RPBE gives orthorhombic Fe7C3 (Pnma, orthorhombic) an effective isotropic shear modulus μ of 87.6 GPa, a Young's modulus (isotropic average) of 232 GPa, a ν (polycrystalline) of 0.325, an elastic stiffness c11 of 337 GPa, an elastic stiffness c12 of 153 GPa and an elastic stiffness c13 of 150 GPa.
LAK predicts that zinc telluride has an effective isotropic shear modulus μ of 24.7 GPa, a Young's modulus (isotropic average) of 62.9 GPa, a ν (polycrystalline) of 0.272, an elastic stiffness c11 of 66.9 GPa, an elastic stiffness c12 of 35.7 GPa and an elastic stiffness c13 of 35.7 GPa. Experiment gives ZnTe (F-43m) a shear modulus of 23.4 GPa, a Young's modulus of 61 GPa (literature aggregate value), a Poisson's ratio of 0.3 (isotropic average of measured elastic constants), a C11 of 71.3 GPa (300 K) and a C12 of 40.7 GPa (300 K).
vdW-DF2 gives antifluorite dimagnesium germanide (Fm-3m, cubic) an effective isotropic shear modulus μ of 38.4 GPa, a Young's modulus (isotropic average) of 89.3 GPa, a ν (polycrystalline) of 0.164, an elastic stiffness c11 of 97.2 GPa, an elastic stiffness c12 of 17.8 GPa and an elastic stiffness c13 of 17.8 GPa. Experiment gives Mg2Ge (Fm-3m) a shear modulus of 46.8 GPa (Voigt average from measured stiffnesses), a C11 of 117.9 GPa (sound velocities) and a C12 of 23 GPa (single crystal, 298 K, adiabatic).
optB86b-vdW gives chalcopyrite copper indium ditelluride an effective isotropic shear modulus μ of 18.7 GPa, a Young's modulus (isotropic average) of 49.5 GPa, a ν (polycrystalline) of 0.321, an elastic stiffness c11 of 61.6 GPa, an elastic stiffness c12 of 39.2 GPa and an elastic stiffness c13 of 38.2 GPa. Experiment gives it a Young's modulus of 64 GPa (chalcopyrite, ultrasound) and a Poisson's ratio of 0.313.